Simulation summary

Ti3VO8 [P-4m2], +3% uniaxial strain along [001], other dimensions held / PBE / ⟨dNN⟩ 1.948 Å / shortest O–neighbor distance in the first coordination shell 1.937 Å / longest O bond length in the first coordination shell 2.044 Å
Mn2PCl [R-3m] / PBE (remark: not the ground state) / theoretical bandgap energy 0.0 eV
MoS₄W [#187], (0001) biaxial strain, ε = -2% / PBE+D3(BJ) / strain perpendicular to the (0001) plane 0.677 %
Nowotny–Juza lithium zinc phosphide, (001) biaxial strain, ε = +2% / PBE (remark: doubtful) / static dielectric constant κ 17; vs observed: unstrained LiZnP (zincblende, F-43m): static permittivity 9.6
AgCu₂Ni [#123] / r²SCAN / ΔEf 0.2 eV per atom
gallium(III) phosphide, nanosheet / PET-OMat-S (machine-learned potential) / lowest Γ-point phonon frequency excluding acoustic modes (imaginary reported as negative) -84.95 cm-1
GeSn₂Te₃ [#164], (10-10) biaxial strain, ε = +1.6% / B3LYP / theoretical bandgap energy 0.0 eV
AgGaRe₂ [#123] / PBE / mean atomic volume 15 Å3/atom
CN₃Ti₈ [#10] / r²SCAN / unit-cell parameter a 4.966 Å / unit-cell parameter b 3.055 Å / unit-cell edge length c 9.909 Å / volumetric mass density 4.827 g/cm3 / ⟨dNN⟩ 2.079 Å / β (conventional cell) 90.01 °
O₄TiZr [#59] / GW (G0W0 from PBEsol) / theoretical lowest direct band-gap energy E_dir 3.843 eV; vs observed: O4TiZr (alloy, Pbcn): band gap 3.65 eV (diffuse reflectance at room temperature)
zinc-blende gallium bismuthide [#216], -0.5% uniaxial strain parallel to [110] / PBEsol / mean atomic volume 32 Å3/atom
MnTe₂Zr₆ [#189], under biaxial strain of +3% in the (10-10) plane, other dimensions fixed / PBE / DOS near EF (about ±0.2 eV) 0.819 states/eV per atom / spin polarisation in the vicinity of the Fermi level -11.63 % / maximum atom-resolved spin moment 1.790 μ_B / energy relative to the unstrained structure 26.48 meV/atom / mean in-plane normal stress in the tension-positive convention 6.142 GPa
potassium bromide [#216] / GW (G0W0 from PBEsol) / theoretical lowest direct band-gap energy E_dir 7.252 eV; vs observed: KBr (Fm-3m): band gap 7.4 eV
Hf₅N₈Si [#82] / PBE / unit-cell parameter a 7.435 Å / unit-cell edge length c 6.651 Å / volumetric mass density 9.326 g/cm3 / ⟨dNN⟩ 1.930 Å / shortest N–neighbor distance in the first coordination shell 1.791 Å / longest N bond length in the first coordination shell 2.148 Å
SeSnTe₃W [#156], cell parameters taken from WReSeTe₃ / vdW-DF / DOS near EF (about ±0.2 eV) 0.401 states/eV per atom
Ag₆Cl₈Mg [#225] / PET-OMAD-S (machine-learned potential) / ΔEf -0.7 eV per atom